Computed values

Task: estimate the DFT (PBE) result for the (010) surface of orthorhombic Ba2Sn (No. 62) (d_slab = 8.5 Å).
Answer: work function 2.6 eV

Q: What does DFT (PBEsol) give for the (110) surface of tetragonal CuAl3 (No. 123) (d_slab = 7.9 Å)?
A: The work function is 4.5 eV.

Task: estimate the DFT (PBEsol) result for the (001) surface of tetragonal Nb3Au2 (No. 139) (d_slab = 15.1 Å).
Answer: work function 4.9 eV

Task: estimate the DFT (PBE) result for the (111) surface of cubic Pd (palladium) (No. 225) (d_slab = 6.8 Å).
Answer: work function 5.2 eV
In experiments on it, the work function is 5.67 eV ((111) face, from a review of measurements).

Q: What does DFT (PBEsol) give for the (010) surface of orthorhombic Li2CuO2 (dilithium cuprate) (No. 71) (d_slab = 7.4 Å)?
A: The work function is 3.2 eV.

Q: What does DFT (PBEsol) give for the (10-10) surface of NiAs-type SnCu (P63/mmc) (3.6 Å film)?
A: The work function is 4.3 eV.

Task: estimate the PW91 result for the (110) surface of HfTiSi2 (Pmc21) (9.0 Å film).
Answer: work function 3.1 eV

Q: What does DFT (PBE) give for a freestanding sheet of ordered Hf0.5Ti0.5Se2 (remark: doubtful)?
A: The work function is 5.3 eV.

Task: estimate the DFT-LDA result for a freestanding sheet of trigonal GaCCl (No. 164) (1L).
Answer: work function 6.2 eV

Task: estimate the DFT-LDA result for a freestanding sheet of β-molybdenum(IV) telluride (1L).
Answer: work function 4.6 eV
In the lab, MoTe2 (1T' (monoclinic), P21/m) shows a work function of 4.5 eV (film, UPS).

Q: What does DFT (PBE) give for the (11-20) surface of layered lithium cobalt dioxide (d_slab = 7.1 Å)?
A: The work function is 4.4 eV.
In experiments on LiCoO2 (R-3m), the work function is 4.36 eV (p-type).

Q: What does optB88-vdW give for the (10-10) surface of trigonal PtSb2 (platinum diantimonide) (No. 164) (d_slab = 10.4 Å)?
A: The work function is 4.6 eV.